Task: estimate the SevenNet-0 (machine-learned potential) result for MgSiO3 (Ibam).
Answer: V/N 14.4 Å3/atom
In experiments on MgSiO3 (Pbca), the volume is 10.42 Å³/atom (diffraction).

Task: estimate the PBEsol result for a neutral nickel vacancy (V_Ni) in CsCl-type NiAl (32-atom supercell, Ni-rich conditions).
Answer: defect formation energy 1.21 eV

Task: estimate the LDA result for SnPtS4 (P2/m) (remark: doubtful: it includes the strain energy of another functional's geometry).
Answer: heat of formation -0.54 eV atom⁻¹

Q: What does PBE give for CdInGaSe4 (I-4)?
A: The effective mass of electrons is 0.12 m_e.